DFT results

Task: estimate the PET-MAD-S 1.6 (machine-learned potential) result for tetragonal GaIn2As3 (No. 139).
Answer: atomic volume 21.7 Å^3/atom

Measurements on unstrained SrAl2O4 (P21) find a volume of 13.71 Å³/atom (diffraction).
Q: What does PBEsol give for monoclinic strontium aluminate (No. 4) (-1.5% (100) biaxial strain)?
A: The atomic volume is 13.4 Å^3/atom.

Q: What does PBEsol give for Mg4RhPd2Ag (R-3m)?
A: The atomic volume is 15.7 Å^3/atom.

Task: estimate the HSE06 result for tetragonal zinc metatitanate (No. 140).
Answer: atomic volume 10.4 Å^3/atom

Q: What does HSE06 give for hexagonal LuCaNaH6 (No. 174) (-0.8% (11-20) biaxial strain)?
A: The atomic volume is 10.8 Å^3/atom.

Task: estimate the PBEsol result for rhombohedral NiCo2Fe2 (No. 160) (-1.2% (0001) biaxial strain).
Answer: atomic volume 10.5 Å^3/atom

Task: estimate the PET-OMat-S (machine-learned potential) result for orthorhombic Cu6AgCo (No. 25).
Answer: atomic volume 12.5 Å^3/atom

Q: What does PBEsol give for hexagonal CoTiSi (No. 189)?
A: The atomic volume is 12.6 Å^3/atom.

In experiments on Co2Zr (Fd-3m), the volume is 13.89 Å³/atom (diffraction).
Task: estimate the PBEsol result for cubic Co2Zr (No. 227).
Answer: atomic volume 13.1 Å^3/atom

Q: What does PBEsol give for Ti5Al (Cmmm) (+1.6% biaxial strain in the (001) plane)?
A: The atomic volume is 16.5 Å^3/atom.

Q: What does r²SCAN give for tetragonal Ir2NiGe2 (No. 127) (pressure: 5 GPa)?
A: The atomic volume is 14.0 Å^3/atom.

Q: What does EAM (force field) give for rhombohedral MoAl (No. 166) (remark: doubtful: it relaxed to a cell whose proportions differ from the given one's by over 8%)?
A: The atomic volume is 17.2 Å^3/atom.

Q: What does PBEsol give for HfFeSi (P4/nmm)?
A: The atomic volume is 14.6 Å^3/atom.

Task: estimate the r²SCAN+D3(BJ) result for triclinic C20H10N4S2 (No. 2) (pressure: 1 GPa).
Answer: atomic volume 10.4 Å^3/atom

Q: What does PBEsol give for tetragonal CoVGe (No. 129)?
A: The atomic volume is 14.1 Å^3/atom.

In experiments on MgGeO3 (C2/c), the volume is 10.88 Å³/atom (293 K, diffraction).
Q: What does HSE06 give for CaIrO3-type magnesium metagermanate?
A: The atomic volume is 9.1 Å^3/atom.

In the lab, C16H11ClO (P1) shows a volume of 10.22 Å³/atom (100 K, diffraction).
Task: estimate the HSE06+D3 result for triclinic C16H11ClO (No. 1).
Answer: atomic volume 10.3 Å^3/atom

Task: estimate the HSE06 result for Au5Zn3 (P4/mmm).
Answer: atomic volume 16.3 Å^3/atom

Task: estimate the PBEsol result for hexagonal AlHgNb4C2 (No. 187).
Answer: atomic volume 14.9 Å^3/atom

Q: What does rev-vdW-DF2 give for orthorhombic niobium oxytribromide (No. 39)?
A: The atomic volume is 31.8 Å^3/atom.

Q: What does GFN1-xTB (tight binding) give for trigonal Mo3NbSe7Te (No. 156) (-1% (0001) biaxial strain)?
A: The atomic volume is 18.9 Å^3/atom.

Q: What does HSE06 give for orthorhombic Ni2PtCo3Fe2 (No. 25) (remark: doubtful: it relaxed to a cell whose proportions differ from the given one's by over 8%)?
A: The atomic volume is 12.4 Å^3/atom.

Task: estimate the r²SCAN result for rhombohedral Y4P3 (No. 166) (pressure: 4 GPa).
Answer: atomic volume 23.9 Å^3/atom

Q: What does PET-OMat-S (machine-learned potential) give for rhombohedral Co4Ir3 (No. 160)?
A: The atomic volume is 12.7 Å^3/atom.